Formula, Space group, Case, Method, Remark, Result, expt.
In2ZrBr6, R-3, -, LAK, doubtful: it includes the strain energy of another functional's geometry, E_f -1.5 eV/atom, -
Zn6STe5, P3m1, "+3% biaxial strain in the (10-10) plane, other dimensions held", r²SCAN, -, computed E_gap 0.8 eV, -
NiGeO3, R-3, R-3 order with 62% unlike pairs, PET-OMat-S (machine-learned potential), not the ground state, ΘD (elastic) 473.3 K, -
Ba2LaRuO6, R-3, +3% uniaxial strain along [0001], PBE0, -, highest spin moment of any atom 1.681 Bohr magnetons, "unstrained Ba2LaRuO6 (P-1): ordered moment = 1.96 μB (powder, for Ru, neutron diffraction)"